Simulation summary

At the DFT (PBEsol) level, Y3Sc2SiTe5 (C2/m) (-0.8% biaxial strain in the (010) plane) shows a cell volume per atom of 28.0 A^3/atom.

At the GFN1-xTB (tight binding) level, tetragonal Pd6Si (P4/mmm, No. 123) (at a pressure of 4 GPa) shows a cell volume per atom of 15.6 A^3/atom.

According to PET-OMat-S (machine-learned potential), Ti5Ga2 (C2/m) has a cell volume per atom of 16.4 A^3/atom.

At the r2SCAN-L level, Li4OBr2 (I4/mmm) (+2% biaxial strain in the (110) plane) shows a cell volume per atom of 15.3 A^3/atom.

According to PBEsol0, Al6AsN5 (P31m) has a cell volume per atom of 11.7 A^3/atom.

At the HSE06 hybrid DFT level, orthorhombic Al4CO4 (Cmc2_1, No. 36) ((001) in-plane biaxial strain of +2%) shows a cell volume per atom of 12.7 A^3/atom. In the lab, unstrained Al4CO4 (Cmc21) shows a volume of 12.46 Å³/atom (diffraction).

At the DFT-LDA level, rhombohedral PbSi8C (R3m, No. 160) shows a cell volume per atom of 18.9 A^3/atom.

At the HSE06 hybrid DFT level, orthorhombic Zr2NbFe2 (Immm, No. 71) shows a cell volume per atom of 16.7 A^3/atom.

According to PET-MAD-S 1.6 (machine-learned potential), rhombohedral ordered In0.6Al0.4As (R-3m, No. 166) has a cell volume per atom of 21.0 A^3/atom.

At the DFT (PBEsol) level, orthorhombic Sr4Li3Sn (Pmm2, No. 25) shows a cell volume per atom of 36.0 A^3/atom.

At the r2SCAN+SOC level, L21 Ni2CuSn ((111) in-plane biaxial strain of -2%) shows a cell volume per atom of 12.6 A^3/atom. Experimentally, unstrained Ni2CuSn (Fm-3m) has a volume of 13.05 Å³/atom (diffraction).

At the DFT (PBEsol) level, tetragonal MgCdPbHgSe4 (I-4, No. 82) (at a pressure of 6 GPa) shows a cell volume per atom of 27.2 A^3/atom.

According to DFT-LDA, TiPdGe (Pnma) (-1.5% biaxial strain in the (100) plane) has a cell volume per atom of 14.6 A^3/atom. Measurements on unstrained TiPdGe (P-62m) find a volume of 15.52 Å³/atom (293 K, diffraction).

At the DFT-LDA level, CsIF6 (R-3) shows a cell volume per atom of 16.8 A^3/atom.

At the DFT (PBEsol) level, tetragonal Fe4Ni5 (I4/m, No. 87) shows a cell volume per atom of 10.8 A^3/atom.

At the r2SCAN meta-GGA level, hexagonal TlCoCl3 (P6_3/mmc, No. 194) (parallel spins) shows a cell volume per atom of 24.4 A^3/atom.